Calculated properties

According to r²SCAN, YbBr2 in P42/mnm has an average volume per atom of 33.6 Å^3/atom. In experiments on YbBr2 (Pnnm), the volume is 33.46 Å³/atom (diffraction).
At the r²SCAN+D4 level, SbSO2F5 in Cc, monoclinic shows an average volume per atom of 15.9 Å^3/atom. In the lab, SbSO2F5 (P21/c) shows a volume of 16.68 Å³/atom (diffraction).